Relaxed structures from a DFT study of interstitial W in Sb2Te3 (R-3m)

They can include metastable forms and reference structures, such as a clean host or a free molecule. Learned potentials proposed many of the starting structures, and made any amorphous part.

A periodic cell (Sb20Te30W), relaxed in r2SCAN+rVV10:
51
Lattice="10.7161 -3.7122 0 -4.2864 2.4748 -10.3073 0 14.8487 0" pbc="T T T"
Te -2.109 6.23 -10.3
Te 2.27 6.277 -10.224
Te 6.333 6.273 -10.236
W 4.308 7.458 -8.541
Sb -2.144 16.121 -8.452
Sb 2.124 1.21 -8.367
Sb 6.461 1.179 -8.42
Sb 1.941 8.818 -8.378
Sb 4.266 12.336 -8.383
Sb -0.023 12.395 -8.354
Sb 4.325 4.725 -8.322
Sb 0.068 5.001 -8.312
Sb -2.2 8.686 -8.246
Sb 6.636 8.816 -8.24
Te 4.279 -0.015 -6.729
Te -2.132 3.672 -6.733
Te -0.053 14.871 -6.698
Te 2.132 3.689 -6.617
Te 6.466 3.655 -6.574
Te -0.006 7.445 -6.58
Te 2.107 11.235 -6.61
Te 6.418 11.3 -6.622
Te -2.116 11.141 -6.523
Te 4.254 7.517 -6.066
Te -0.01 9.924 -3.939
Te 8.687 2.406 -3.797
Te 6.431 6.123 -3.817
Te 8.506 9.822 -3.774
Te 6.455 -1.138 -3.708
Te 4.31 2.443 -3.69
Te 2.165 6.097 -3.715
Te 4.283 9.961 -3.65
Te 2.12 13.666 -3.679
Te 0.018 2.54 -3.643
Sb 8.628 4.958 -2.333
Sb 8.527 -2.44 -2.054
Sb 6.469 1.235 -2.051
Sb 4.28 4.978 -2.06
Sb -0.047 12.382 -2.136
Sb 2.152 8.719 -2.039
Sb 6.398 8.668 -2.004
Sb 2.122 1.297 -1.942
Sb -0.022 4.981 -1.94
Sb 4.216 12.445 -1.923
Te 4.103 7.504 -0.175
Te 2.176 11.193 -0.172
Te 8.578 -0.174 -0.128
Te 6.411 11.116 -0.062
Te 10.68 11.088 -0.072
Te 4.333 0.081 -0.037
Te 8.561 7.277 -0.023

A periodic cell (Sb20Te30W, net moment 2 μB), relaxed in r2SCAN+rVV10:
51
Lattice="10.7161 -3.7122 0 -4.2864 2.4748 -10.3073 0 14.8487 0" pbc="T T T"
Te 6.36 6.243 -10.28
Te 2.254 6.258 -10.28
W 4.318 7.421 -8.61
Sb 6.481 1.177 -8.415
Sb 1.969 8.804 -8.37
Sb 4.268 12.332 -8.365
Sb -2.129 16.11 -8.406
Sb 2.138 1.225 -8.345
Sb 4.32 4.71 -8.289
Sb 0.054 5.015 -8.342
Sb -2.201 8.726 -8.266
Sb -0.013 12.411 -8.336
Sb 6.601 8.825 -8.207
Te 4.289 -0.002 -6.721
Te -2.133 3.723 -6.696
Te -0.026 14.894 -6.661
Te 6.471 3.682 -6.593
Te 2.125 3.758 -6.581
Te -0.007 7.45 -6.6
Te 2.119 11.23 -6.598
Te 6.416 11.292 -6.578
Te -2.113 11.184 -6.488
Te 4.274 7.455 -6.075
Te -0.027 9.883 -3.952
Te 8.637 2.417 -3.826
Te 6.432 6.144 -3.832
Te 8.523 9.832 -3.801
Te 6.431 -1.198 -3.734
Te 4.303 2.449 -3.691
Te 0.01 2.485 -3.684
Te 2.145 6.127 -3.724
Te 4.272 9.949 -3.663
Te 2.135 13.651 -3.674
Sb 8.628 4.963 -2.297
Sb -0.045 12.357 -2.158
Sb 6.46 1.211 -2.065
Sb 4.289 4.986 -2.071
Sb 8.538 -2.437 -2.041
Sb -0.037 4.977 -1.999
Sb 2.167 8.698 -2.006
Sb 6.389 8.668 -2.035
Sb 2.12 1.286 -1.94
Sb 4.217 12.418 -1.908
Te 4.13 7.514 -0.169
Te 8.579 -0.133 -0.129
Te 2.139 11.193 -0.107
Te -0.028 14.799 -0.07
Te 4.327 0.073 -0.033
Te 2.169 3.777 -0.007
Te 8.557 7.288 -0.035
Te 6.416 11.131 -0.029

A periodic cell (Sb20Te30W, charge +1, net moment 3 μB), relaxed in r2SCAN+rVV10 with forces of up to 0.12 eV/Å left:
51
Lattice="10.7161 -3.7122 0 -4.2864 2.4748 -10.3073 0 14.8487 0" pbc="T T T"
Te 6.353 6.253 -10.262
W 4.226 7.437 -8.682
Sb 6.475 1.184 -8.401
Sb 0.045 5.006 -8.36
Sb 4.281 12.346 -8.375
Sb -2.125 16.112 -8.388
Sb 2.15 1.217 -8.341
Sb 4.306 4.729 -8.267
Sb -2.243 8.741 -8.303
Sb 1.893 8.819 -8.284
Sb -0.027 12.427 -8.346
Sb 6.567 8.82 -8.235
Te 4.299 -0.024 -6.703
Te -2.138 3.712 -6.695
Te -0.012 14.877 -6.658
Te 2.119 3.722 -6.602
Te 6.456 3.704 -6.59
Te -0.052 7.444 -6.602
Te 2.127 11.199 -6.611
Te 6.42 11.258 -6.596
Te -2.134 11.179 -6.543
Te 4.255 7.499 -6.105
Te 6.436 6.158 -3.859
Te -0.005 9.894 -3.882
Te 8.626 2.411 -3.844
Te 2.156 6.124 -3.762
Te 6.447 -1.226 -3.723
Te 4.313 2.448 -3.7
Te 0.02 2.501 -3.661
Te 8.567 9.863 -3.748
Te 4.283 9.963 -3.656
Te 2.148 13.649 -3.672
Sb 8.593 4.943 -2.315
Sb 6.46 1.207 -2.071
Sb 4.297 4.981 -2.085
Sb -0.03 12.368 -2.116
Sb 8.54 -2.427 -2.001
Sb -0.021 4.978 -2.018
Sb 2.18 8.687 -2.044
Sb 6.409 8.657 -2.036
Sb 2.139 1.293 -1.942
Sb 4.235 12.426 -1.91
Te 8.585 -0.097 -0.098
Te 8.561 7.301 -0.051
Te 4.199 7.475 -0.11
Te 2.179 11.161 -0.094
Te 4.339 0.071 -0.021
Te 2.162 3.778 -0.021
Te 6.498 3.767 -0.014
Te 6.441 11.122 -0.034
Te 0 14.81 -0.042

A periodic cell (Sb20Te30W, charge +1, net moment 5 μB), relaxed in r2SCAN+rVV10 with forces of up to 0.13 eV/Å left:
51
Lattice="10.7161 -3.7122 0 -4.2864 2.4748 -10.3073 0 14.8487 0" pbc="T T T"
W 4.279 7.455 -8.823
Sb 6.468 1.181 -8.382
Sb 0.036 4.971 -8.368
Sb 4.291 12.336 -8.398
Sb 0.001 12.432 -8.351
Sb -2.116 16.119 -8.377
Sb 2.163 1.216 -8.341
Sb -2.209 8.708 -8.341
Sb 1.923 8.791 -8.268
Sb 4.323 4.747 -8.24
Sb 6.605 8.774 -8.164
Te 4.288 -0.044 -6.699
Te -2.137 3.713 -6.663
Te 6.451 3.712 -6.588
Te 2.126 3.755 -6.601
Te -0.068 7.437 -6.62
Te 2.135 11.204 -6.628
Te 6.413 11.238 -6.615
Te -0.013 14.883 -6.645
Te -2.112 11.153 -6.539
Te 4.218 7.546 -6.144
Te 6.388 6.179 -3.859
Te 0.004 9.9 -3.857
Te 8.62 2.408 -3.838
Te 6.433 -1.214 -3.686
Te 0.025 2.477 -3.691
Te 4.312 2.455 -3.695
Te 2.126 6.154 -3.714
Te 8.567 9.868 -3.739
Te 4.279 9.964 -3.689
Te 2.151 13.641 -3.679
Sb 8.589 4.97 -2.303
Sb 4.273 4.984 -2.074
Sb 6.4 8.67 -2.075
Sb -0.024 12.367 -2.08
Sb 8.566 -2.42 -2.007
Sb 6.47 1.244 -2.047
Sb 2.15 1.263 -1.957
Sb -0.002 4.952 -2.029
Sb 2.165 8.694 -1.996
Sb 4.246 12.414 -1.939
Te 10.66 3.766 -0.05
Te 8.56 7.336 -0.11
Te 4.217 7.474 -0.081
Te 8.571 -0.067 -0.039
Te 4.314 0.046 -0.013
Te 2.143 3.759 -0.011
Te 6.471 3.752 -0.03
Te 6.415 11.131 -0.012
Te 2.126 11.153 -0.032
Te 0 14.83 -0.04

A periodic cell (Sb20Te30W, charge +1, net moment 1 μB), relaxed in r2SCAN+rVV10:
51
Lattice="10.7161 -3.7122 0 -4.2864 2.4748 -10.3073 0 14.8487 0" pbc="T T T"
Te 2.27 6.27 -10.254
Te 6.346 6.251 -10.279
W 4.343 7.43 -8.589
Sb 2.136 1.208 -8.353
Sb 6.461 1.167 -8.419
Sb 1.956 8.795 -8.41
Sb 4.265 12.337 -8.369
Sb -0.012 12.398 -8.352
Sb -2.127 16.122 -8.4
Sb 4.321 4.693 -8.29
Sb 0.065 5.008 -8.335
Sb -2.19 8.693 -8.266
Sb 6.645 8.836 -8.212
Te 4.283 0 -6.711
Te -2.129 3.711 -6.712
Te -0.032 14.882 -6.674
Te 2.126 3.723 -6.602
Te 6.466 3.669 -6.586
Te -0.004 7.443 -6.605
Te 2.114 11.217 -6.624
Te 6.408 11.287 -6.593
Te -2.102 11.151 -6.515
Te 4.249 7.494 -6.107
Te -0.008 9.924 -3.94
Te 8.649 2.433 -3.806
Te 6.427 6.14 -3.821
Te 8.515 9.852 -3.774
Te 6.429 -1.177 -3.721
Te 0.003 2.505 -3.662
Te 4.297 2.459 -3.683
Te 2.144 6.108 -3.703
Te 4.272 9.948 -3.651
Te 2.135 13.652 -3.685
Sb 8.627 4.961 -2.335
Sb 6.453 1.226 -2.062
Sb -0.033 12.378 -2.147
Sb 8.536 -2.451 -2.042
Sb -0.029 4.97 -1.964
Sb 4.281 4.978 -2.049
Sb 2.144 8.712 -2.015
Sb 6.391 8.664 -2.029
Sb 2.114 1.282 -1.941
Sb 4.222 12.441 -1.917
Te 4.114 7.521 -0.16
Te 8.575 -0.144 -0.111
Te 2.148 11.195 -0.136
Te -0.028 14.807 -0.07
Te 4.325 0.075 -0.039
Te 2.165 3.767 -0.012
Te 8.567 7.29 -0.002
Te 6.412 11.125 -0.049

A periodic cell (Sb20Te30W, charge -2), relaxed in r2SCAN+rVV10:
51
Lattice="10.7161 -3.7122 0 -4.2864 2.4748 -10.3073 0 14.8487 0" pbc="T T T"
Te 6.335 6.246 -10.28
Te 2.244 6.256 -10.29
Te 2.143 13.612 -10.298
W 4.279 7.437 -8.588
Sb 6.501 1.194 -8.421
Sb -2.128 16.105 -8.416
Sb 2.138 1.252 -8.336
Sb 4.295 4.718 -8.313
Sb 0.053 5.034 -8.339
Sb -2.21 8.761 -8.281
Sb 1.997 8.86 -8.334
Sb 4.292 12.335 -8.317
Sb -0.025 12.45 -8.316
Sb 6.538 8.831 -8.24
Te 4.291 -0.005 -6.72
Te -2.144 3.717 -6.695
Te 6.478 3.693 -6.594
Te -0.011 7.478 -6.613
Te -0.02 14.936 -6.613
Te 2.113 3.815 -6.526
Te -2.148 11.207 -6.5
Te 2.123 11.271 -6.544
Te 6.457 11.333 -6.528
Te 4.285 7.363 -6.039
Te -0.045 9.869 -3.955
Te 8.647 2.358 -3.885
Te 6.448 -1.217 -3.763
Te 2.144 6.132 -3.766
Te 6.438 6.149 -3.825
Te 8.541 9.774 -3.803
Te 4.309 2.444 -3.701
Te 0.034 2.469 -3.738
Te 4.273 9.912 -3.701
Te 2.142 13.623 -3.66
Sb 8.624 4.951 -2.282
Sb 8.55 -2.422 -2.062
Sb 6.467 1.19 -2.067
Sb 4.276 5.005 -2.086
Sb -0.046 12.329 -2.14
Sb 2.126 1.282 -1.954
Sb -0.065 4.986 -2.04
Sb 2.161 8.675 -2.002
Sb 6.385 8.689 -2.029
Sb 4.231 12.377 -1.894
Te 8.584 -0.154 -0.165
Te 4.13 7.511 -0.168
Te 8.549 7.262 -0.073
Te 10.689 11.072 -0.06
Te 2.169 11.186 -0.089
Te 4.333 0.062 -0.035
Te 2.171 3.773 -0.004

A periodic cell (Sb20Te30W, charge -2, net moment 2 μB), relaxed in r2SCAN+rVV10:
51
Lattice="10.7161 -3.7122 0 -4.2864 2.4748 -10.3073 0 14.8487 0" pbc="T T T"
Te -2.114 6.224 -10.295
Te 2.242 6.248 -10.276
Te 6.353 6.255 -10.303
W 4.31 7.445 -8.6
Sb 2.149 1.217 -8.364
Sb 6.484 1.176 -8.402
Sb 0.076 4.998 -8.351
Sb -2.135 16.094 -8.402
Sb 4.331 4.75 -8.266
Sb -2.21 8.715 -8.29
Sb 1.987 8.77 -8.328
Sb 4.289 12.306 -8.34
Sb -0.013 12.393 -8.299
Sb 6.574 8.776 -8.183
Te 4.288 -0.042 -6.722
Te -2.129 3.687 -6.703
Te 2.124 3.732 -6.58
Te 6.488 3.672 -6.556
Te -0.02 7.425 -6.605
Te 2.131 11.23 -6.569
Te -0.038 14.876 -6.641
Te -2.126 11.121 -6.494
Te 6.422 11.301 -6.545
Te 4.209 7.476 -6.003
Te 6.403 6.141 -3.895
Te -0.024 9.87 -3.92
Te 8.668 2.38 -3.822
Te 6.453 -1.188 -3.705
Te 4.315 2.437 -3.688
Te 0.029 2.473 -3.681
Te 2.121 6.12 -3.722
Te 8.538 9.794 -3.746
Te 4.301 9.926 -3.663
Te 2.15 13.626 -3.67
Sb 8.622 4.958 -2.311
Sb 4.289 5.001 -2.081
Sb -0.032 12.326 -2.088
Sb 8.539 -2.424 -2.019
Sb 6.479 1.223 -2.037
Sb 2.127 1.258 -1.959
Sb -0.025 4.99 -1.961
Sb 6.425 8.635 -2.023
Sb 2.179 8.678 -1.997
Sb 4.215 12.37 -1.898
Te 8.57 -0.158 -0.091
Te 8.571 7.258 -0.084
Te 4.145 7.488 -0.144
Te 2.163 11.157 -0.099
Te -0.02 14.777 -0.051
Te 4.329 0.046 -0.014
Te 6.419 11.09 -0.007

A periodic cell (Sb20Te30W, charge -1, net moment 1 μB), relaxed in r2SCAN+rVV10:
51
Lattice="10.7161 -3.7122 0 -4.2864 2.4748 -10.3073 0 14.8487 0" pbc="T T T"
Te -2.11 6.242 -10.305
Te 2.257 6.258 -10.265
Te 6.346 6.257 -10.255
W 4.285 7.444 -8.575
Sb 2.132 1.231 -8.352
Sb 6.478 1.185 -8.415
Sb 1.965 8.828 -8.355
Sb 4.274 12.327 -8.366
Sb -2.143 16.111 -8.437
Sb 4.334 4.734 -8.306
Sb 0.06 5.015 -8.329
Sb -2.208 8.723 -8.261
Sb -0.02 12.407 -8.339
Sb 6.584 8.81 -8.231
Te 4.286 -0.018 -6.734
Te -2.136 3.694 -6.716
Te -0.043 14.888 -6.675
Te 2.123 3.736 -6.592
Te 6.482 3.673 -6.573
Te -0.007 7.45 -6.591
Te 2.116 11.245 -6.583
Te 6.429 11.306 -6.587
Te -2.127 11.169 -6.508
Te 4.274 7.476 -6.048
Te -0.03 9.898 -3.944
Te 8.665 2.385 -3.828
Te 6.434 6.135 -3.838
Te 8.521 9.808 -3.787
Te 6.445 -1.175 -3.727
Te 4.308 2.44 -3.697
Te 0.023 2.515 -3.673
Te 2.157 6.117 -3.739
Te 4.281 9.958 -3.657
Te 2.128 13.659 -3.671
Sb 8.626 4.953 -2.305
Sb 8.534 -2.424 -2.052
Sb 6.47 1.218 -2.054
Sb 4.287 4.99 -2.082
Sb -0.05 12.36 -2.138
Sb -0.037 4.992 -1.979
Sb 2.169 8.701 -2.023
Sb 6.396 8.666 -2.017
Sb 2.124 1.295 -1.943
Sb 4.213 12.421 -1.909
Te 4.118 7.502 -0.179
Te 8.578 -0.157 -0.14
Te 8.555 7.269 -0.053
Te 10.682 11.084 -0.065
Te 2.161 11.185 -0.129
Te 4.332 0.076 -0.028
Te 6.418 11.123 -0.034

A periodic cell (Sb20Te30W, charge +1, net moment 3 μB), relaxed in r2SCAN+rVV10 with forces of up to 0.11 eV/Å left:
51
Lattice="10.7161 -3.7122 0 -4.2864 2.4748 -10.3073 0 14.8487 0" pbc="T T T"
Te 2.135 6.18 -10.292
Te -4.267 9.861 -10.283
Te 4.279 9.915 -10.274
Sb 6.445 1.106 -8.428
Sb 2.174 1.211 -8.444
Sb -0.033 4.822 -8.398
Sb 4.221 4.994 -8.367
Sb 6.364 8.618 -8.379
Sb 2.158 8.754 -8.37
Sb -0.026 12.351 -8.388
Sb -2.156 15.976 -8.41
Sb -2.147 8.543 -8.263
Sb 4.263 12.364 -8.342
Te 4.264 0.029 -6.702
Te -2.167 3.65 -6.718
Te 2.077 3.71 -6.698
Te 6.386 11.156 -6.687
Te -0.011 14.837 -6.731
Te 6.383 3.652 -6.602
Te 0.047 7.369 -6.588
Te 4.242 7.423 -6.644
Te 2.095 11.176 -6.628
Te -2.225 11.344 -6.442
W -2.155 8.745 -5.498
Te -0.118 9.778 -3.808
Te 2.119 13.502 -3.804
Te 6.406 -1.225 -3.716
Te 4.262 2.426 -3.745
Te -0.024 2.472 -3.724
Te 8.599 2.637 -3.727
Te 2.215 6.122 -3.714
Te 6.565 6.081 -3.734
Te 4.31 9.807 -3.736
Te 8.568 9.988 -3.735
Sb 2.092 1.208 -2.055
Sb 4.223 12.322 -2.077
Sb -0.064 12.416 -2.14
Sb 8.523 -2.433 -1.98
Sb 6.359 1.246 -2.029
Sb 4.284 4.834 -1.994
Sb 0.074 4.919 -2.04
Sb 2.223 8.545 -1.999
Sb 6.433 8.67 -2.017
Sb 8.625 4.923 -1.81
Te 2.135 3.634 -0.174
Te 4.278 0 -0.098
Te 4.292 7.398 -0.093
Te 2.104 11.092 -0.069
Te 6.387 11.107 -0.054
Te -0.024 14.82 -0.075
Te 8.577 0.025 -0.037

A periodic cell (Sb20Te30W, charge -1, net moment 1 μB), relaxed in r2SCAN+rVV10:
51
Lattice="10.7161 -3.7122 0 -4.2864 2.4748 -10.3073 0 14.8487 0" pbc="T T T"
Te -2.154 6.147 -10.278
Te -4.262 9.912 -10.252
Te 4.338 9.914 -10.279
Te 0.05 9.959 -10.268
Te 4.298 2.529 -10.16
Te 2.149 6.162 -10.224
Te 2.145 13.616 -10.248
Sb -2.229 16.102 -8.507
Sb 2.133 1.339 -8.417
Sb 4.197 12.466 -8.354
Sb 6.372 1.254 -8.309
Sb 0.073 4.914 -8.253
Sb 4.352 4.983 -8.266
Sb -2.063 8.634 -8.305
Sb 6.519 8.605 -8.253
Sb 2.218 8.658 -8.321
Sb -0.003 12.369 -8.299
Te 4.178 0.069 -6.673
Te -2.18 3.504 -6.553
Te 2.184 3.725 -6.588
Te 6.464 3.716 -6.606
Te 0.041 7.412 -6.58
Te 2.134 11.215 -6.619
Te -0.202 15.029 -6.616
Te 4.317 7.547 -6.539
Te -2.162 11.056 -6.546
Te 6.56 11.257 -6.47
W 8.549 -2.495 -4.804
Te 6.271 -1.181 -3.918
Te 8.655 9.755 -3.889
Te 0.065 2.535 -3.769
Te 8.585 2.455 -3.655
Te 2.186 6.118 -3.662
Te 0.043 9.843 -3.678
Te 4.333 9.859 -3.701
Te 2.164 13.625 -3.686
Te 4.338 2.467 -3.62
Te 6.435 6.145 -3.63
Sb 8.566 -2.391 -2.107
Sb 6.42 1.242 -1.97
Sb 8.595 4.982 -1.954
Sb 2.156 8.673 -1.969
Sb 6.46 8.655 -1.99
Sb 4.319 12.334 -2.006
Sb 0.051 12.408 -1.992
Sb 2.173 1.217 -1.943
Sb -0.013 5.025 -1.944
Sb 4.261 4.963 -1.892
Te 10.639 -3.671 -0.127
Te 4.274 0.012 -0.052
Te 2.171 11.106 -0.076

A periodic cell (Sb20Te30W, charge -1, net moment 1 μB), relaxed in r2SCAN+rVV10:
51
Lattice="10.7161 -3.7122 0 -4.2864 2.4748 -10.3073 0 14.8487 0" pbc="T T T"
Te 2.148 6.166 -10.294
Te 4.262 9.92 -10.263
Te -4.215 9.845 -10.225
Sb 2.162 1.209 -8.456
Sb 6.436 1.14 -8.402
Sb 0.005 4.93 -8.383
Sb 4.243 4.959 -8.394
Sb 2.113 8.704 -8.357
Sb 4.272 12.347 -8.363
Sb -0.037 12.373 -8.358
Sb -2.165 16.038 -8.384
Sb 6.379 8.603 -8.35
Sb -2.144 8.554 -8.228
Te 4.235 0.058 -6.683
Te -2.165 3.728 -6.691
Te 2.079 3.712 -6.723
Te 4.256 7.394 -6.662
Te 6.383 11.176 -6.664
Te -0.008 14.883 -6.71
Te 6.367 3.644 -6.58
Te 2.094 11.16 -6.641
Te 0.145 7.367 -6.45
Te -2.228 11.271 -6.445
W -2.129 8.677 -5.527
Te -0.139 9.763 -3.871
Te 6.381 -1.243 -3.766
Te 4.241 2.449 -3.763
Te 8.603 2.679 -3.791
Te 8.589 9.96 -3.796
Te 2.113 13.477 -3.808
Te -0.044 2.455 -3.749
Te 6.619 5.995 -3.721
Te 2.239 6.12 -3.672
Te 4.298 9.809 -3.716
Sb 2.071 1.198 -2.083
Sb 6.356 1.256 -2.094
Sb -0.087 12.423 -2.107
Sb 8.488 -2.455 -2.043
Sb 0.049 4.924 -2.043
Sb 2.224 8.561 -1.988
Sb 6.429 8.649 -2.037
Sb 4.21 12.362 -2.016
Sb 4.291 4.83 -1.931
Sb 8.657 4.927 -1.83
Te 2.12 3.646 -0.189
Te 4.275 0.016 -0.124
Te 8.574 0.03 -0.071
Te 4.281 7.406 -0.098
Te 2.091 11.113 -0.053
Te 6.376 11.069 -0.069
Te -0.027 14.826 -0.096

A periodic cell (Sb20Te30W), relaxed in r2SCAN+rVV10:
51
Lattice="10.7161 -3.7122 0 -4.2864 2.4748 -10.3073 0 14.8487 0" pbc="T T T"
Te 0.027 9.881 -10.257
Te 4.37 9.865 -10.169
Te 2.107 13.648 -10.232
Sb 0.026 4.945 -8.406
Sb 2.135 1.222 -8.319
Sb 6.411 1.198 -8.348
Sb 4.298 4.932 -8.335
Sb -2.133 8.632 -8.305
Sb 2.149 8.664 -8.347
Sb 0.01 12.387 -8.262
Sb 4.239 12.364 -8.322
Sb -2.164 16.101 -8.335
Sb 6.503 8.652 -8.192
Te -2.133 3.747 -6.683
Te -0.034 7.418 -6.677
Te 4.248 0.054 -6.618
Te 6.419 3.739 -6.636
Te 2.121 3.796 -6.648
Te 2.129 11.135 -6.602
Te -0.039 14.885 -6.604
Te 4.166 7.333 -6.442
Te -1.977 11.045 -6.389
Te 6.356 11.299 -6.43
W 6.44 8.663 -5.534
Te 6.464 6.387 -3.753
Te 8.437 9.784 -3.848
Te 6.47 -1.129 -3.739
Te -0.034 2.391 -3.737
Te 4.246 2.489 -3.718
Te 8.545 2.49 -3.691
Te 2.109 6.18 -3.679
Te 4.506 9.759 -3.674
Te 2.156 13.547 -3.689
Te 0.13 9.834 -3.632
Sb 8.482 -2.39 -2.019
Sb 2.078 1.251 -1.986
Sb 6.355 1.294 -1.987
Sb -0.067 4.934 -2.014
Sb 8.656 4.95 -2.008
Sb 4.203 4.98 -2.023
Sb 0.103 12.288 -1.958
Sb 4.311 12.4 -2.018
Sb 2.182 8.569 -1.874
Sb 6.532 8.635 -1.794
Te 8.555 -0.01 -0.057
Te 2.134 3.733 -0.075
Te 0.01 7.42 -0.121
Te 2.159 11.155 -0.066
Te 4.254 -0.05 -0.045
Te 6.468 3.76 -0.007
Te 10.672 11.126 -0.012

A periodic cell (Sb38Te57W), relaxed in r2SCAN+rVV10:
96
Lattice="-4.2864 9.8991 -10.3073 -15.0026 3.7122 0 -4.2864 12.3739 10.3073" pbc="T T T"
Sb -17.2 12.296 -8.364
Sb -12.857 12.27 -8.364
Sb -8.586 12.33 -8.405
Te -4.297 7.371 -6.708
Te -15.009 11.066 -6.715
Te -10.723 11.074 -6.718
Te -6.5 11.089 -6.722
Te -8.596 14.826 -6.695
Te -17.217 14.733 -6.594
Te -12.82 14.763 -6.609
Te -17.109 17.258 -3.755
Te -10.726 6.145 -3.73
Te -6.415 6.152 -3.665
Te -12.909 9.89 -3.731
Te -8.605 9.87 -3.73
Te -4.453 9.87 -3.729
Te -14.976 13.549 -3.658
Te -6.527 13.528 -3.662
Te -10.724 13.59 -3.651
Te -8.563 17.305 -3.651
Te -17.125 9.831 -3.64
Te -12.768 17.266 -3.641
Sb -10.708 8.66 -2.191
Sb -17.176 19.724 -2.091
Sb -12.829 4.901 -1.995
Sb -8.576 4.942 -1.98
Sb -6.396 8.643 -2.026
Sb -15.002 8.664 -1.997
Sb -17.112 12.321 -1.951
Sb -12.892 12.359 -1.982
Sb -8.573 12.357 -1.985
Sb -19.378 15.978 -1.976
Sb -15.018 16.086 -2.017
Sb -6.382 16.081 -2.041
Sb -12.858 19.785 -2.022
Sb -8.568 19.794 -1.973
Sb -4.279 4.928 -1.926
Sb -10.662 16.039 -1.928
Te -10.721 3.523 -0.165
Te -15.134 11.175 -0.152
Te -6.335 11.163 -0.128
Te -17.147 14.821 -0.056
Te -19.268 18.523 -0.069
Te -14.992 18.533 -0.086
Te -21.42 22.229 -0.065
Te -17.147 22.22 -0.056
Te -2.126 3.684 -0.002
Te -6.462 3.751 -0.007
Te -4.313 7.412 -0.01
Te -12.855 14.796 -0.026
Te -8.564 14.779 -0.002
Te -10.712 18.539 -0.048
Te -12.859 22.25 -0.038
Te -8.751 7.517 0.143
Te -10.738 10.921 0.132
Te -12.769 7.45 0.166
W -10.734 8.637 1.919
Sb -15.023 13.625 1.943
Sb -17.176 17.286 1.871
Sb -12.878 17.293 1.888
Sb -8.603 17.272 1.899
Sb -19.304 20.968 1.88
Sb -15.029 20.977 1.883
Sb -10.74 21.014 1.917
Sb -10.754 5.9 2.012
Sb -14.977 6.178 1.974
Sb -6.513 6.183 2.003
Sb -17.217 9.839 1.973
Sb -4.275 9.864 1.972
Sb -10.733 13.551 1.962
Sb -6.442 13.603 1.954
Sb -13.099 9.994 2.052
Sb -8.385 9.998 2.051
Te -17.141 12.359 3.632
Te -19.251 16.078 3.608
Te -15.01 16.069 3.581
Te -10.721 16.075 3.587
Te -6.429 16.064 3.598
Te -17.152 19.75 3.575
Te -12.869 19.754 3.573
Te -15.1 8.557 3.724
Te -6.359 8.633 3.73
Te -12.865 12.455 3.717
Te -8.546 12.451 3.706
Te -10.671 8.652 4.375
Te -15.032 10.958 6.534
Te -6.396 11.135 6.628
Te -10.701 11.231 6.641
Te -17.137 14.87 6.643
Te -19.273 18.539 6.635
Te -12.828 14.923 6.667
Te -8.562 14.855 6.676
Sb -14.977 13.635 8.318
Sb -6.389 13.598 8.313
Sb -10.688 13.647 8.38
Te -19.269 16.071 10.282

A periodic cell (Sb38Te57W, charge +1, net moment 3 μB), relaxed in r2SCAN+rVV10:
96
Lattice="-4.2864 9.8991 -10.3073 -15.0026 3.7122 0 -4.2864 12.3739 10.3073" pbc="T T T"
Te -4.297 9.909 -10.293
Sb -12.842 12.412 -8.351
Sb -8.57 12.392 -8.325
Sb -17.115 12.373 -8.127
Te -10.722 11.157 -6.654
Te -6.438 11.143 -6.628
Te -12.835 14.881 -6.625
Te -8.557 14.852 -6.61
Te -14.926 11.112 -6.531
Te -17.113 14.922 -6.521
Te -4.42 7.324 -6.419
W -17.193 12.336 -5.394
Te -6.488 6.156 -3.653
Te -4.146 9.786 -3.714
Te -17.141 10.08 -3.655
Te -15.15 13.552 -3.686
Te -10.717 6.175 -3.616
Te -12.809 9.878 -3.626
Te -8.561 9.876 -3.631
Te -10.696 13.614 -3.619
Te -6.396 13.606 -3.65
Te -12.874 17.34 -3.606
Te -8.58 17.335 -3.616
Te -17.146 17.412 -3.61
Sb -4.39 4.958 -2.011
Sb -6.431 8.58 -1.994
Sb -12.786 12.343 -1.951
Sb -8.497 12.363 -1.984
Sb -19.251 16.162 -2.007
Sb -8.659 4.905 -1.869
Sb -12.87 4.954 -1.948
Sb -10.691 8.639 -1.928
Sb -14.882 8.687 -1.92
Sb -10.715 16.106 -1.924
Sb -15.024 16.169 -1.918
Sb -6.421 16.173 -1.896
Sb -12.811 19.817 -1.934
Sb -8.559 19.808 -1.948
Sb -17.117 19.872 -1.921
Sb -17.13 12.394 -1.762
Te -10.717 3.726 0.019
Te -6.419 3.743 0.019
Te -12.877 7.439 -0.01
Te -8.537 7.41 0.026
Te -4.291 7.414 0.043
Te -6.412 11.12 0.008
Te -10.735 11.153 -0.022
Te -12.874 14.849 0.005
Te -8.564 14.857 0.034
Te -19.28 18.549 0.017
Te -15.007 18.556 -0.003
Te -10.706 18.568 0.028
Te -21.434 22.251 0.008
Te -17.142 22.314 0.045
Te -2.123 3.73 0.06
Te -14.978 11.143 0.055
Te -17.144 14.89 0.065
Te -12.838 22.271 0.057
Sb -19.331 20.913 1.925
Sb -15.1 6.169 1.956
Sb -10.608 6.189 1.955
Sb -6.394 6.206 2.042
Sb -17.135 9.911 1.998
Sb -12.864 9.897 2.007
Sb -8.549 9.929 1.969
Sb -4.282 9.899 1.983
Sb -6.452 13.548 1.964
Sb -15.023 13.621 2.008
Sb -10.763 13.606 1.966
Sb -17.142 17.303 2.031
Sb -12.848 17.308 1.96
Sb -8.548 17.255 1.961
Sb -15.027 21.046 2.001
Sb -10.75 21.066 1.981
Te -10.694 8.663 3.64
Te -10.71 16.064 3.635
Te -12.86 19.809 3.649
Te -15.004 8.661 3.66
Te -6.441 8.691 3.681
Te -17.142 12.396 3.688
Te -12.851 12.377 3.68
Te -8.583 12.376 3.652
Te -6.426 16.05 3.655
Te -19.292 16.076 3.677
Te -14.98 16.098 3.69
Te -17.164 19.792 3.659
Te -15.002 11.168 6.684
Te -10.702 11.153 6.687
Te -6.419 11.166 6.696
Te -17.148 14.848 6.676
Te -12.856 14.848 6.691
Te -8.59 14.867 6.673
Te -19.284 18.585 6.698
Sb -10.705 13.623 8.343
Sb -14.994 13.612 8.355
Sb -6.363 13.619 8.429
